DFT results

We ran PBEsol on perovskite yttrium chromite (+1.6% uniaxial strain along [100]) (remark: not the ground state; doubtful: the result may have an error that comes from the set-up or the analysis) and found that its average electron effective mass is 1.66 m_0.
We ran LDA on BaLuTe2Br in P4/mmm and found that its average electron effective mass is 0.19 m_0.
When Au3 O6 Y1 in C2/m, monoclinic is calculated with LDA, the average electron effective mass is 2.19 m_0.
When C28H30O2S2 in P-1 (at 1.5 GPa) is calculated with HSE06+D3(BJ), the average electron effective mass is 1.49 m_0.
When C10H22MgN4O16P4 in P-1, triclinic (at 2 GPa) is calculated with r²SCAN+D3(BJ) (remark: doubtful), the average electron effective mass is 6.87 m_0.
We ran LDA on Br4 I2 Sn3 in P-3m1, trigonal (+2% biaxial strain in the (0001) plane, other dimensions held) and found that its average electron effective mass is 0.55 m_0.
When ordered Bi2S1.5Te1.5 in Cm, monoclinic (-3% biaxial strain in the (0001) plane) is calculated with rev-vdW-DF2 (remark: doubtful: it relaxed to a cell whose proportions differ from the given one's by over 8%), the average electron effective mass is 0.18 m_0.
We ran PBEsol on Mg2Cd3S4Se in Imm2 and found that its average electron effective mass is 0.17 m_0.
When As2 Cd1 La1 Li1 in P3m1, trigonal (-0.75% biaxial strain in the (0001) plane) is calculated with WC, the average electron effective mass is 0.40 m_0.
We ran v2-sregTM on Br4 Cl2 Cs2 Ti1 in I4/mmm, tetragonal (remark: doubtful) and found that its average electron effective mass is 2.19 m_0.
We ran SCAN+rVV10 on ordered Mg0.25Cd0.25Zn0.5S in I-42m, tetragonal and found that its average electron effective mass is 0.21 m_0.
We ran r2SCAN on ordered Mg0.75Zn0.25Se0.75Te0.25 in Pm, monoclinic and found that its average electron effective mass is 0.19 m_0.
When Ga7AlS8 in P3m1 (+2% biaxial strain in the (0001) plane) is calculated with LDA, the average electron effective mass is 0.21 m_0.
When Mg6S3Se2Te in R3m is calculated with r2SCAN, the average electron effective mass is 0.25 m_0.
We ran r2SCAN on Al2SbAsS6Se2 in P1 and found that its average electron effective mass is 0.79 m_0.
When alpha-gallium oxide is calculated with PBEsol, the average electron effective mass is 0.22 m_0. In the lab, Ga2O3 (alpha (corundum, rhombohedral), R-3c) shows an electron mass of 0.316 m_e (film, along c, infrared ellipsometry).
We ran r2SCAN on ordered Cd0.5Mg0.375Zn0.125S0.25Te0.75 in Cm, monoclinic (+4.5% shear strain between [010] and [100]) and found that its average electron effective mass is 0.16 m_0.
When In2 Mg2 S3 Te2 in P-3m1, trigonal is calculated with vdW-DF-C09, the average electron effective mass is 0.30 m_0.
When manganese pyrophosphate (Mn2P2O7) in P21/c, monoclinic is calculated with r2SCAN, the average electron effective mass is 0.44 m_0.
We ran PBEsol on γ-TeO2 in P212121 (+2.25% shear strain between [010] and [100]) and found that its average electron effective mass is 0.59 m_0.
When W2MoS5Te in P3m1 is calculated with HSE06+D3(BJ), the average electron effective mass is 0.37 m_0.
We ran r²SCAN+D3(BJ) on Ga2Te2ClBr in P-1 (P-1 order with 50% unlike pairs) and found that its average electron effective mass is 0.34 m_0.
We ran PBEsol on ordered KTa0.5Nb0.5O3 in Cm, monoclinic (+1% uniaxial strain along [001]) and found that its average electron effective mass is 0.57 m_0.
We ran GLLB-SC on Al5 In1 N6 in P3m1, trigonal and found that its average electron effective mass is 0.44 m_0.